First-principles data

DD-r2SCANH gives K3ClBr2 (P-3m1) a calculated band gap of 7.63 eV. BEEF-vdW predicts that MoPt3Al2 (P4/mmm) has a calculated band gap of 0.00 eV. LDA gives Ca2AgCd (P4/mmm) (keeping the Ca2AgIn lattice) a calculated band gap of 0.00 eV. r2SCAN+D3(BJ)-ATM predicts that YScV2O8 (I-4) has a calculated band gap of 2.86 eV. HISS predicts that Hf3ZrTi2Au3Cu3 (Cmm2) (+2.4% axial strain in the [001] direction) has a calculated band gap of 0.00 eV. WC predicts that Hf3TiN (Pm-3m) has a calculated band gap of 0.00 eV. PBEsol predicts that TaTi4VC3 (P3m1) has a calculated band gap of 0.00 eV. HSE06 predicts that Li2AgAuS2 (C2/m) has a calculated band gap of 2.34 eV. TPSS predicts that Ru2GaAl (Fm-3m) has a calculated band gap of 0.00 eV. HSE06 predicts that In6AlAs6Sb (R3m) has a calculated band gap of 0.00 eV. PBEsol predicts that Zr2VC3 (P-3m1) (keeping the Ta2VC3 lattice) has a calculated band gap of 0.00 eV. rVV10 gives Sc2GeSb2Te7 (P-3m1) (biaxially strained by +1% in the (0001) plane) a calculated band gap of 0.40 eV. HISS+SOC gives Y2SeO5 (Aem2) (keeping the Bi2SeO5 lattice) a calculated band gap of 5.98 eV. r2SCAN predicts that RbKNaAs (P63mc) (on the lattice of RbKNaSb) has a calculated band gap of 0.31 eV. HSE06 predicts that Ag2InGaO4 (Pnnm) has a calculated band gap of 1.85 eV. HSE06 gives MoWSi4 (Cmmm) a calculated band gap of 0.00 eV. revM06 gives ordered Mg0.5Hg0.5S (P-4m2) (-2% axial strain in the [100] direction) a calculated band gap of 3.54 eV. SCAN gives Ge4Si3C (Pm) (biaxially strained by -1.2% in the (100) plane) a calculated band gap of 0.00 eV. HSE06 gives KGaSe2 (C2/c) (biaxially strained by +2.4% in the (001) plane, cell otherwise fixed) a calculated band gap of 3.40 eV. PBEsol gives L21 NbRu2Al (-1.6% axial strain in the [001] direction) a calculated band gap of 0.00 eV. HISS gives NiAl2 (P21/m) a calculated band gap of 0.00 eV. PBEsol gives MnTe (manganese(II) telluride) (P63/mmc) (remark: not the ground state) a calculated band gap of 0.00 eV. In experiments on it, the band gap is 1.3 eV (roughly, an indirect gap, at liquid-helium temperature, on a bulk sample). HSE06 predicts that Y5Te (P4/mmm) has a calculated band gap of 0.00 eV. DD-r2SCANH gives YAgS2 (P212121) a calculated band gap of 2.84 eV.